Simulation summary

At the HSE06 level, the neutral lanthanum vacancy (VLa) in tetragonal LaLuCu2O2Se2 (space group No. 99) (supercell size: 32 atoms) shows a calculated maximum gap around the Fermi energy of 1.935 eV and a calculated gap between the highest occupied and lowest unoccupied levels of 0.000 eV.
According to N12-SX, a 2D form of trigonal InSbSe3 (space group No. 156) (1-layer) has a calculated min. direct gap of 1.771 eV. When bulk InSbSe3 (Pnma) is measured, the band gap is 0.92 eV (optical measurement).
According to PET-OMat-S (machine-learned potential), orthorhombic NiPd3Cu8Si4 (space group No. 71) (remark: doubtful: the cell and its end members may not have kept one structure) has an energy of mixing ΔE_mix (reference states: NiCu2Si and PdCu2Si, both in space group I4/mmm) of 2.803 meV atom⁻¹.
According to rev-vdW-DF2, monoclinic Pd4Te3SeI8 (space group No. 8) has an energy of mixing ΔE_mix (reference states: PdTeI2 and PdSeI2, both in space group P21/m) of -2.316 meV atom⁻¹.
According to BEEF-vdW, monoclinic SrNa2SeS (space group No. 12) has a V/N of 27.0 Å^3/atom.
According to HSE06, the (10-10) surface of SrThCl6 (space group R-3) (7.8 Å film) has an ionization potential of 8.81 eV.
According to PBEsol, CuAl2-type iron digermanide has a heat of formation of -0.16 eV atom⁻¹.
At the r2SCAN+D3(BJ) level, Zr2TaSe6 (space group P-1) shows a density of states within about 0.4 eV of the Fermi energy of 0.330 states/eV per atom.
At the PBEsol level, a (100)-oriented surface of tetragonal Nb2TiMoC4 (space group No. 119) (11.0 Å thick film) shows a density of states within about 0.2 eV of the Fermi energy of 0.419 states/eV per atom.
At the HSE06 level, neutral antimony on the calcium site (SbCa) in tetragonal Ca4InSb (space group No. 123) (24-atom supercell, elemental reference states) (remark: doubtful: it includes the strain energy of another functional's geometry) shows a defect formation enthalpy ΔHf of 0.52 eV.
At the PBEsol level, monoclinic Sc3NO3 (space group No. 11) shows a transverse elastic wave velocity in the polycrystal of 4.992 km/s and a θD from the mean sound velocity of 736.8 K.
At the HSE06 level, the neutral nitrogen vacancy (VN) (site 2 of 3) in monoclinic Hf5TiN5 (space group No. 12) (33-atom supercell, elemental reference states) (remark: doubtful: it includes the strain energy of another functional's geometry) shows a defect formation enthalpy ΔHf of 3.26 eV.
According to PBEsol, a thin film exposing the (100) face of LaZn2GaAl (approximately 10 Å in thickness, {100}-oriented with respect to the parent tetragonal axes) has a calculated energy gap of 0.00 eV.
According to HSE06, a neutral N vacancy (next to 6 Nb) in Ta3Nb2N5 (space group P-6m2) (40-atom cell, from the pure elements) (remark: doubtful: it includes the strain energy of another functional's geometry) has a defect formation enthalpy ΔHf of 4.90 eV.
According to AM05, a neutral Ti-on-Pt antisite (next to 6 Ni, 2 Pt and 4 Ti) in Ti2Pt3Ni3 (space group Pmmm) (32-atom cell, from the pure elements) (remark: doubtful: it includes the strain energy of another functional's geometry) has a defect formation enthalpy ΔHf of 1.40 eV.
According to HSE06+D3, a sheet of ScInS3 (space group Cmc21) (1 layer) has a calculated min. direct gap of 3.146 eV.
At the r2SCAN+SOC level, a (11-20)-oriented surface of trigonal Mg2HgZnS4 (space group No. 156) (4.0 Å thick film) (remark: doubtful: it includes the strain energy of another functional's geometry) shows a surface formation energy of 0.32 J/m2.
At the r2SCAN+rVV10 level, germanium on a lattice site (GeC) in rhombohedral graphite (carbon) (sublattice concentration 1/64) shows a ΔE_sub of 5.97 eV.
At the TM level, an indium substitutional on magnesium (InMg) in cubic MgPtCu4 (space group No. 216) (sublattice concentration 1/4) (remark: doubtful: the cell isn't fully relaxed) shows a ΔE_sub of 0.34 eV.
According to r2SCAN+SOC, monoclinic ordered AlP0.8Sb0.2 (space group No. 8) has a calculated energy gap of 0.95 eV.
At the HISS level, a sulfur substitutional on nitrogen (SN) in rhombohedral YTaN2 (space group No. 166) (sublattice concentration 1/14) shows a density of states within about 0.4 eV of the Fermi energy of 0.230 states/eV per atom.
According to r2SCAN+SOC, a (110)-oriented surface of tetragonal ScZr3Cu4 (space group No. 123) (11.3 Å thick film) (remark: doubtful: it includes the strain energy of another functional's geometry) has a surface formation energy of 1.61 J/m2.
According to PBEsol, a (001)-oriented surface of orthorhombic Y2GeSb (space group No. 63) (8.2 Å thick film) has a density of states within about 0.2 eV of the Fermi energy of 0.554 states/eV per atom.
At the r2SCAN level, Al2SbBi (space group I-42d) shows a V/N of 30.8 Å^3/atom.